compound & symmetry & system & lab value & method & remark & result \\
\hline
Hg6ZnCd5Se4Te8 & Fmm2 & [100], [010] shear strain component = +1.2% & - & PET-OMAD-S+D3(BJ) (machine-learned potential) & - & energy relative to the unstrained cell 0.101 meV/atom; shear stress 0.085 GPa \\
RuVMo2N2 & Amm2 & - & - & r²SCAN & - & density 8.806 g/cm³; mean distance to the nearest neighbour 1.979 Å; lattice constant a 2.853 Å; lattice constant b 7.269 Å; lattice constant c 6.763 Å; mean distance from the Ru site to its 3 nearest neighbours 2.048 Å \\
Mg2MoInO6 & R3 & +2% (0001) biaxial strain, out-of-plane dimension fixed & - & HSE06 & - & calculated band gap 0.00 eV \\
Sc2InS & R3m & - & - & r²SCAN & - & formation energy -1.29 eV/atom \\
HfZr4MoSi4 & P4/m & - & - & MACE-MPA-0 (machine-learned potential) & - & shear modulus (Hill average) 89.26 GPa; Young's modulus (Hill average) 222.2 GPa; elastic constant C11 242.6 GPa; elastic constant C12 105.2 GPa; elastic constant C13 95.92 GPa; elastic constant C33 228.7 GPa \\
OsGaO4 & P21/c & +1% biaxial strain parallel to (100) & - & r²SCAN & - & longest distance from Os to its first shell of neighbours 1.995 Å; strain normal to the (100) plane -0.758 % \\
Sc4AsSe3 & Cmmm & +3% uniaxial strain parallel to [010] & - & PBEsol & - & density of states within about 0.2 eV of the Fermi level 0.475 states/eV per atom; energy relative to the unstrained cell 9.494 meV/atom; uniaxial stress, positive in tension 5.107 GPa \\
IrCo3 & C2/m & - & - & PBEsol & - & volume 11.4 Å³/atom \\
Mg4SnTe5 & Imm2 & - & - & PBEsol & doubtful & hole mass (harmonic mean over directions) 1.271 m_e \\
MnFe2PtNi2 & P4mm & - & - & SCAN+rVV10 & doubtful: it includes the strain energy of another functional's geometry & formation energy -0.26 eV/atom \\
FeRuGa & Cm & - & - & PBEsol & not the ground state & density of states within about 0.4 eV of the Fermi level 0.871 states/eV per atom; spin polarisation near the Fermi level 2.11 %; largest spin moment on one atom 2.299 μB; energy relative to the Amm2 order -20.02 meV/atom \\
InGa3AsSb3 & Amm2 & - & - & r²SCAN & - & shear modulus (Hill average) 32.81 GPa; Young's modulus (Hill average) 81.92 GPa; Poisson's ratio (Hill average) 0.248; Vickers hardness (empirical estimate) 4.954 GPa; longitudinal speed of sound in a polycrystal 4.216 km/s \\
InGaAs2 & R-3m & +1.5% (11-20) biaxial strain, out-of-plane dimension fixed & - & HSE06 & - & density of states within about 0.2 eV of the Fermi level 0.474 states/eV per atom; mean Fermi velocity 8.394 10⁵ m/s \\
LuB12 & Fm-3m & - & - & PET-OMat-S (machine-learned potential) & - & lowest optical phonon at the zone centre (negative if imaginary) 133.5 cm⁻¹ \\
La3Pd2O7 & I4/mmm & - & - & HSE06 & - & density of states within about 0.4 eV of the Fermi level 0.104 states/eV per atom \\
melilite-type Sr2MnGe2OS6 & - & AFM, alternating (100) planes & - & HSE06 & - & net magnetic moment 0.00 μB/atom \\
inverse Heusler Fe2CoSi & F-43m & - & saturation moment per atom = 1.3 μB (polycrystal, 1.8 K, SQUID magnetometry) & SCAN & - & net magnetic moment 1.25 μB/atom \\
AlGaWO6 & P-31c & - & - & r²SCAN & - & hole mass (harmonic mean over directions) 1.042 m_e; shear modulus (Hill average) 115.6 GPa; Young's modulus (Hill average) 295.3 GPa; elastic constant C11 407.9 GPa; elastic constant C12 172.6 GPa \\
C18H12N4 & P-1 & at 1 GPa & - & r2SCAN+D3(BJ) & - & calculated band gap 1.53 eV \\
Au2Se & P-3m1 & - & - & optPBE-vdW & - & elastic Debye temperature 152.8 K \\
C4H4AlI3N2 & P-1 & lattice fixed to that of C4H4GaI3N2 & - & rVV10 & - & mean electron effective mass 4.22 m_e \\
CoPdNi3 & Imm2 & +1.2% uniaxial strain parallel to [001] & - & EAM (force field) & - & energy relative to the unstrained cell 0.543 meV/atom; uniaxial stress, positive in tension 1.198 GPa \\
Mg2ScN & R-3m & - & - & PET-OMat-S (machine-learned potential) & - & bulk modulus 60 GPa \\
Zr2VW3 & P4/mmm & - & - & PBEsol & - & lowest optical phonon at the zone centre (negative if imaginary) 48.87 cm⁻¹ \\